First-principles data

* InGa2P2As (space group Imm2), (010) surface, 8.0 Å film: PBEsol+D3(BJ) E_vac − E_VBM 4.97 eV
* NbMoSe₄ (space group #8), neutral point defect Se(Mo), 36-atom cell: PBE+D3(BJ) average outward movement of the atoms coordinating the defect site 0.128 Å, maximum change in position of a host atom 0.221 Å
* V2WGe6 (space group C222), (001) surface, 6.6 Å film: DFT-PBE density of states within about 0.2 eV of the Fermi energy 1.200 states/eV per atom
* Bi₄Sb₂Te₉ (space group #12), 2D sheet, 2 layers: DFT (LDA) conduction band minimum below the vacuum level 4.65 eV
* rock-salt silver(I) bromide (space group #225), neutral point defect v(Br), 32-atom cell, Ag-rich: revTPSS (remark: doubtful: it includes the strain energy of another functional's geometry) formation energy E_f 0.74 eV
* Co₂GaAs (space group #4), (001) facet, 9.4 Å film: DFT (LDA) work function φ 4.81 eV
* 1T-platinum diselenide, point defect Bi(Se), 1 in 18: DFT-PBE (remark: doubtful: the average over energy may be far from the value at the Fermi level itself, and can even change the other way) density of states within about 0.4 eV of the Fermi energy 0.272 states/eV per atom
* TiMoSe₄ (space group #187), point defect As(Se) (next to 3 Mo), 1 in 16: PBE+D3(BJ) substitution energy E_sub 1.39 eV
* Ta₂AsP (space group #44), point defect Si(P), 1 in 9: DFT-r2SCAN (remark: doubtful: the average over energy may be far from the value at the Fermi level itself, and can even change the other way) density of states within about 0.4 eV of the Fermi energy 0.200 states/eV per atom
* Au2Cu2InSn (space group I4mm): DFT-PBEsol V/N 17.6 A^3/atom
* SnGe₇ (space group #25), point defect Sb(Sn), 1 in 4: DFT-PBEsol (remark: doubtful) density of states within about 0.4 eV of the Fermi energy 0.133 states/eV per atom
* TaZrCN (space group #123), (110) facet, 6.7 Å film: DFT-PBEsol work function φ 2.96 eV
* Sb2SeTe2 (space group R-3m), sheet, 2 layers: PBE+D4 cleaving energy 0.48 J/m²
* CdZn₂Te₃ (space group #119), (100) facet, 11.0 Å film: DFT-r2SCAN surface energy γ 0.29 J/m²
* hexagonal sodium antimonide (space group #194): rev-vdW-DF2 (remark: doubtful: it includes the strain energy of another functional's geometry) formation energy per atom -0.45 eV atom⁻¹ [measured: formation enthalpy = -200 kJ/mol (298 K, thermochemical tables)]
* AgBiOTe (space group #129), (100) facet, 6.1 Å film: DFT-PBEsol (remark: doubtful) density of states within about 0.2 eV of the Fermi energy 0.112 states/eV per atom